Calculated properties

## Sr₂SnZrO₆ (Amm2, #38), at 8 gigapascals
HSE06@PBE results
calculated smallest direct gap: 4.949 eV

## LiHP₂O₆ (R32, #155)
r2SCAN results
calculated smallest direct gap: 3.849 eV

## HfZr₃O₈ (P4̄2m, #111), under biaxial strain of -3% in the (110) plane, other dimensions fixed
HSE06 results
calculated smallest direct gap: 5.790 eV

## ZnBi₂Te₄, atomically thin sheet
HSE06 results
calculated smallest direct gap: 1.597 eV

## Na₂Pb₂Cl₃I₃ (P4̄m2, #115), at 2 gigapascals
PBE0@PBE results
calculated smallest direct gap: 3.438 eV

## Bi₃AsSeSTe₄, atomically thin sheet, in the Bi₃SbSeSTe₄ lattice
PBE0@PBE results
calculated smallest direct gap: 2.045 eV

## fluorite CdF2 (Fm-3m), -4.5% uniaxial strain along [110]
PBEsol+SOC results
calculated smallest direct gap: 3.221 eV
experiment: unstrained CdF2 (Fm-3m): smallest direct gap 8.7 eV

## GaN (P63/mmc)
PBE0@PBE results
calculated smallest direct gap: 3.920 eV
experiment: GaN (2H, P63mc): band gap 3.39 eV (300 K)

## Cd₃HgZn₂S₆ (Cm, #8), uniaxial strain ∥ [100]: -1.2%
SCAN results
calculated smallest direct gap: 1.285 eV

## cubic InP (F4̄3m, #216), biaxially strained by +2.4% in the (110) plane
HSE06 results
calculated smallest direct gap: 0.709 eV
experiment: unstrained InP (sphalerite, F-43m): band gap 1.35 eV (at Γ)

## PbF2 (Fm-3m)
PBEsol results
calculated smallest direct gap: 4.362 eV
experiment: band gap 5.0 eV (cubic)

## rock-salt PbTe (Fm3̄m, #225)
PBE0 results
calculated smallest direct gap: 1.738 eV
experiment: smallest direct gap 0.32 eV (rocksalt, 300 K, direct)

## 3R-MoSSe (R3m, #160), +2% strain along [112̄0], no Poisson relaxation
LDA (VWN) results
calculated smallest direct gap: 1.567 eV

## FeSi-type RuSi (P2₁3, #198)
rSCAN results
calculated smallest direct gap: 0.385 eV
experiment: band gap 0.26 eV (electrical transport)

## BaPbTi₂O₆ (Fm3̄m, #225)
PBEsol results
calculated smallest direct gap: 1.850 eV

## akimotoite (MgSiO3) (R-3)
HSE06@PBE results
calculated smallest direct gap: 7.775 eV
experiment: MgSiO3 (enstatite, Pbca): band gap 8.8 eV (300 K, normal-incidence specular reflectance)

## HgCl₂ (R3̄m, #166)
HSE06@PBE results
calculated smallest direct gap: 3.389 eV
experiment: HgCl2 (Pnma): band gap 4.4 eV

## InSbTe₂Se, atomically thin sheet, in the BiSbTe₂Se lattice
HSE06 results
calculated smallest direct gap: 1.236 eV

## spinel CdRh₂O₄
r2SCAN results
calculated smallest direct gap: 1.235 eV

## Ga₃Al₃P₅As (P3m1, #156), under biaxial strain of +1% in the (0001) plane, other dimensions fixed
HSE06@PBE results
calculated smallest direct gap: 2.077 eV

## LiSbHf2O6 (I-42m)
PBEsol results
calculated smallest direct gap: 1.788 eV

## ZnSiO₃ (R32, #155)
r2SCAN results
calculated smallest direct gap: 4.339 eV

## AlB3N4 (Pmm2)
HSE06@PBE results
calculated smallest direct gap: 4.261 eV

## Ga₂Te₃ (Cc, #9)
PBE results
calculated smallest direct gap: 0.599 eV